Computed values

| Crystal | Symmetry | Case | Method | Average volume per atom [Å³ per atom] | measured |
|---|---|---|---|---|---|
| Na₃LaAl₂P₄ | No. 8 | - | r2SCAN | 23 | - |
| BaCo2Se3 | Cmcm | - | r2SCAN+rVV10 | 24 | - |
| Cs2NaAlBi2 | Ibam | - | PBE | 41 | - |
| MgPaF6 | I4/m | - | r2SCAN | 18 | - |
| Ti₂N₂IF | No. 11 | - | r2SCAN+rVV10 | 17 | - |
| V₂OsIr₂Zn | No. 115 | - | r2SCAN | 14 | - |
| β-CdC₂O₄ | - | - | r2SCAN | 12 | volume = 11.66 Å³/atom (293 K, diffraction) |
| LiInSiTe₄ | No. 82 | - | r2SCAN | 33 | - |
| BiB₂O₃F₃ | No. 1 | - | HSE06 | 12 | - |
| RbTaN₂ | No. 166 | - | PBE | 15 | - |
| NbN | No. 166 | - | r2SCAN | 11 | NbN (Fm-3m): volume = 10.57 Å³/atom (diffraction) |
| wurtzite MnO | No. 186 | - | PBE+U | 14 | volume = 13.26 Å³/atom (diffraction) |
| NaCo₈S₈ | No. 225 | - | r2SCAN | 18 | - |
| LaPtSi | No. 194 | - | PBE | 23 | - |
| KSb(BO₃)₂ | No. 167 | - | r2SCAN | 13 | KSb(BO3)2 (Cc): volume = 12.15 Å³/atom (293 K, diffraction) |
| Ni₂Mn₅O₁₂ | No. 12 | - | PBE | 11 | - |
| Ca2FeRhO6 | P21/c | - | r2SCAN+U | 11 | - |
| kermesite (Sb₂OS₂) | No. 2 | - | r2SCAN+D4 | 22 | volume = 21.36 Å³/atom (diffraction) |
| BiGaO₃ | No. 8 | - | r2SCAN | 13 | - |
| MgCd₂WO₆ | No. 146 | - | r2SCANh | 12 | - |
| Mn₃Os₃SiAs₂ | No. 189 | - | r2SCAN | 14 | - |
| TaIr | No. 62 | - | PBE | 17 | TaIr (Pmma): volume = 15.47 Å³/atom (diffraction) |
| K₄Li₂HgS₄ | No. 12 | - | r2SCAN+rVV10 | 26 | - |
| TlGaO2 | P41212 | - | r2SCAN | 16 | - |
| LiScSi2O6 | C2/c | - | r2SCAN | 11 | volume = 11.02 Å³/atom (diffraction) |
| UCo₄B₄ | No. 137 | non-spin-polarized | r2SCAN | 10 | UCo4B4 (P42/nmc): volume = 10.16 Å³/atom (diffraction) |
| Rb₂SiF₆ | No. 164 | - | r2SCAN+rVV10 | 14 | - |
| Ba₂Mg₃CdSb₄ | No. 21 | - | r2SCAN+rVV10 | 30 | - |
| LuCl3 | P-31m | - | r2SCAN | 31 | - |
| BeBO₂F | No. 9 | - | PBE | 9 | - |
| RbVO₃ | No. 57 | - | r2SCAN | 17 | volume = 17.18 Å³/atom (diffraction) |
| La2AsTe | R-3m | no spin | r2SCAN | 32 | - |